- Rb2MnPdF6 (Fm-3m): r2SCAN+U cell volume per atom 15.5 Å³ per atom
- CuCrO(PO4) (C2/c): r²SCAN cell volume per atom 10.8 Å³ per atom
- NbTcN (P4/nmm), no spin: r²SCAN cell volume per atom 12.0 Å³ per atom
- Ac2FeAlO6 (Fm-3m): r2SCAN+U cell volume per atom 12.1 Å³ per atom
- WNiB2 (Pnma): LDA cell volume per atom 8.8 Å³ per atom
- LaCrS3 (Pnma): PBE cell volume per atom 19.7 Å³ per atom
- Ta4CoRu2Os (I4/mmm): r²SCAN cell volume per atom 15.6 Å³ per atom
- Sc2Te4O11 (C2/c): r²SCAN cell volume per atom 13.4 Å³ per atom
- ZrMo3 (Pm-3n): r²SCAN cell volume per atom 17.4 Å³ per atom
- K3Mo2F9 (R3m): PBE cell volume per atom 16.7 Å³ per atom
- YTiSb (I4/mmm): PBE cell volume per atom 23.5 Å³ per atom
- RbLiMn2P2 (P4/nmm): r2SCAN+rVV10 cell volume per atom 20.1 Å³ per atom
- MnCuP (Fddd): r2SCAN+rVV10 cell volume per atom 14.3 Å³ per atom
- PtSe2Br6 (P-1): rev-vdW-DF2 cell volume per atom 30.8 Å³ per atom
- Ba2CuReO6 (Imm2): r²SCAN cell volume per atom 13.8 Å³ per atom
- Gd2CI (R-3m): r²SCAN cell volume per atom 23.8 Å³ per atom
- LaC9 (P6/mmm): r²SCAN cell volume per atom 11.6 Å³ per atom
- K2AgF6 (I4/mmm): r²SCAN cell volume per atom 15.7 Å³ per atom
- MgAs2O4 (P2_1): PBE cell volume per atom 16.4 Å³ per atom
- HgTaS3 (Cmcm): r²SCAN cell volume per atom 20.5 Å³ per atom
- LiScSi2O6 (C2/c): r²SCAN cell volume per atom 11.1 Å³ per atom; vs expt.: volume 11.02 Å³/atom (diffraction)
- ZnNi2F9 (P1): r2SCAN+U cell volume per atom 11.1 Å³ per atom
- BaGaSn (I41md): r²SCAN cell volume per atom 31.7 Å³ per atom
- ScWO4 (P-1): r²SCAN cell volume per atom 11.5 Å³ per atom